HSE06@PBE gives trigonal K2PtC2 (space group P-3m1, trigonal) (+2% uniaxial strain along [11-20]) a calculated lowest direct bandgap of 1.710 eV. PBEsol gives zinc-blende boron nitride a calculated lowest direct bandgap of 8.790 eV. Measurements on BN (hexagonal (layered), P63/mmc) find a smallest direct gap of 6.42 eV (film, 300 K, photocurrent excitation spectroscopy). mBJ gives tetragonal KLiTe (space group P4/nmm, tetragonal) (+2% biaxial strain in the (001) plane, other dimensions held) a calculated lowest direct bandgap of 3.766 eV. HSE06@PBE gives SnSiO4 (space group F-43m) a calculated lowest direct bandgap of 4.697 eV. LDA gives cubic perovskite LaScO3 (space group Pm-3m) a calculated lowest direct bandgap of 2.757 eV. When LaScO3 (Pnma) is measured, the band gap is 6.0 eV (onset of optical conductivity). PBEsol gives tetragonal MgGa2GeN4 (space group I-4, tetragonal) (-0.75% biaxial strain in the (001) plane) a calculated lowest direct bandgap of 1.972 eV. HSE06@PBE gives orthorhombic ordered In0.75Ga0.25P (space group Amm2, orthorhombic) a calculated lowest direct bandgap of 1.335 eV. Measurements on In0.75Ga0.25P (P63mc) find a band gap of 1.6 eV (nanostructure, 10 K, photoluminescence assigned to band-to-band emission). GW (G₀W₀@PBE) gives trigonal ordered GaSe0.25S0.75 (space group P3m1, trigonal) (-0.8% biaxial strain in the (0001) plane) a calculated lowest direct bandgap of 2.653 eV. HSE06@PBE predicts that trigonal ordered Ga0.5Al0.5As (space group P3m1, trigonal) has a calculated lowest direct bandgap of 1.750 eV. HSE06@PBE gives willemite-II silicon nitride (+2% uniaxial strain along [111], other dimensions held) a calculated lowest direct bandgap of 5.560 eV. Measurements on unstrained Si3N4 (c (cubic), Fd-3m) find a band gap of 4.8 eV. HSE06@PBE predicts that monoclinic ordered Sn0.5Si0.5Se2 (space group C2, monoclinic) (+1% biaxial strain in the (001) plane, other dimensions held) has a calculated lowest direct bandgap of 1.783 eV. HSE06@PBE gives tetragonal Ba3GeO5 (space group I4/mcm, tetragonal) a calculated lowest direct bandgap of 4.381 eV. PBE0@PBE predicts that rhombohedral KYS2 (space group R-3m, rhombohedral) has a calculated lowest direct bandgap of 4.931 eV. GW (G₀W₀@PBE) predicts that CsSnIBr2 (space group P4/mmm) (+2% uniaxial strain along [110]) has a calculated lowest direct bandgap of 1.031 eV. As measured, unstrained CsSnIBr2 (alloy, Pm-3m) has a band gap of 1.65 eV (optical absorption onset). rSCAN predicts that orthorhombic YScGaN3 (space group Imm2, orthorhombic) has a calculated lowest direct bandgap of 2.024 eV. MS2 predicts that cubic hafnium oxide (space group Fm-3m, cubic) has a calculated lowest direct bandgap of 3.999 eV. As measured, HfO2 (monoclinic, P21/c) has a smallest direct gap of 5.61 eV (powder, 300 K, diffuse reflectance). GW (G₀W₀@PBE) predicts that orthorhombic NaSi2N3 (space group Cmc21, orthorhombic) (-0.8% uniaxial strain along [010]) has a calculated lowest direct bandgap of 6.168 eV. HSE06@PBE predicts that orthorhombic lead metastannate (space group Amm2, orthorhombic) has a calculated lowest direct bandgap of 3.436 eV. In the lab, PbSnO3 (Fd-3m) shows a band gap of 2.8 eV (powder, UV-vis diffuse reflectance). PBE0@PBE predicts that tetragonal CsKMgSe2 (space group P-4m2, tetragonal) has a calculated lowest direct bandgap of 3.473 eV. rSCAN gives trigonal ordered Mg0.5Zn0.5O (space group P3m1, trigonal) (+0.8% uniaxial strain along [0001]) a calculated lowest direct bandgap of 2.018 eV. In experiments on Mg0.5Zn0.5O (alloy, P63mc), the band gap is 4.5 eV (film). r2SCAN+rVV10 gives trigonal ordered MoS1.25Se0.75 (space group P3m1, trigonal) a calculated lowest direct bandgap of 0.696 eV. GW (G₀W₀@PBE) predicts that tetragonal ordered Cd0.5Zn0.5S (space group P-4m2, tetragonal) has a calculated lowest direct bandgap of 2.198 eV. PBEsol gives ScBN2 (space group P3m1) a calculated lowest direct bandgap of 2.363 eV. HSE06@PBE gives a 2D form of Ge2NI a calculated lowest direct bandgap of 1.518 eV.